compound & space group & system & theory & remark & highest zone-center phonon [cm⁻¹] & observed \\
\hline
MnIrCoGe & #216 & under 3 GPa & PET-OMat-S (machine-learned potential) & without LO-TO splitting & 248 & - \\
CdSnGeZnO4 & Pm & +4.5% shear strain between [010] and [001] & PBEsol & without LO-TO splitting & 590 & - \\
cubic perovskite BaSiO$_{3}$ & - & - & PBEsol & without LO-TO splitting & 511 & - \\
RuTaO$_{4}$ & #109 & - & PBEsol & doubtful; without LO-TO splitting & 808 & - \\
monoclinic MoZr$_{2}$CN & C2, no. 5 & - & PBEsol & without LO-TO splitting & 644 & - \\
Li2HgSiS2Se2 & C2 & - & PET-OMat-S (machine-learned potential) & without LO-TO splitting & 498 & - \\
Li$_{2}$Cd$_{2}$PSb & #160 & - & PBEsol & without LO-TO splitting & 311 & - \\
rhombohedral Sb$_{2}$Te$_{3}$ & - & uniaxial strain ∥ [1-100]: -1.6% & LDA & without LO-TO splitting & 169 & unstrained Sb2Te3 (rhombohedral, R-3m): highest zone-centre phonon 165 cm⁻¹ (Raman spectroscopy) \\
Ag$_{2}$CdSiSe$_{3}$Te & #8 & - & vdW-DF-cx & without LO-TO splitting & 413 & - \\
InAsS$_{3}$ & #12 & lattice fixed to that of InSbS$_{3}$ & r2SCAN+D3(BJ) & without LO-TO splitting & 338 & - \\
Zr3S2Se4 & P-3m1 & +2% biaxial strain in the (0001) plane & rVV10+SOC & without LO-TO splitting & 291 & - \\
Hf2AlSi2 & Immm & +0.8% biaxial strain in the (010) plane & PET-MAD-S 1.6 (machine-learned potential) & without LO-TO splitting & 452 & - \\
Pb5Se4Te & R-3m & at 8 GPa & r2SCAN & without LO-TO splitting & 171 & - \\
LiNbO3-type MgSiO$_{3}$ & - & under 4.5 GPa & r2SCAN & without LO-TO splitting & 880 & MgSiO3 (R-3) at ambient pressure: highest zone-centre phonon 802 cm⁻¹ (powder, 293 K, Raman spectroscopy) \\
InAl$_{4}$As$_{4}$Sb & #119 & - & r2SCAN & without LO-TO splitting & 373 & - \\
ThTeF2 & Pmmn & -1.6% uniaxial strain along [001] & r2SCAN & without LO-TO splitting & 386 & - \\
WPd2 & Immm & - & r2SCAN & without LO-TO splitting & 224 & - \\
AuBO$_{2}$ & #69 & - & MACE-MPA-0 (machine-learned potential) & without LO-TO splitting & 1066 & - \\
HfTeH2 & R3m & - & PET-OMAD-S (machine-learned potential) & without LO-TO splitting & 1337 & - \\
NbMo$_{4}$Pt$_{2}$Rh & #115 & - & HSE06 & without LO-TO splitting & 273 & - \\
BiTeS & #12 & uniaxial strain ∥ [010]: +2.4% & PET-OMAD-S (machine-learned potential) & without LO-TO splitting & 208 & - \\
pilsenite (Bi$_{4}$Te$_{3}$) & - & under 1.5 GPa & LDA & without LO-TO splitting & 139 & Bi4Te3 (R-3m): highest zone-centre phonon 132.2 cm⁻¹ (film, 50 nm, Raman) \\
K$_{3}$Ag$_{3}$P$_{2}$ & #166 & lattice fixed to that of K$_{3}$Ag$_{3}$As$_{2}$ & r2SCAN & without LO-TO splitting & 299 & - \\
Ti$_{3}$Pt$_{2}$NiGa$_{3}$ & #189 & - & PET-OMat-S (machine-learned potential) & without LO-TO splitting & 270 & - \\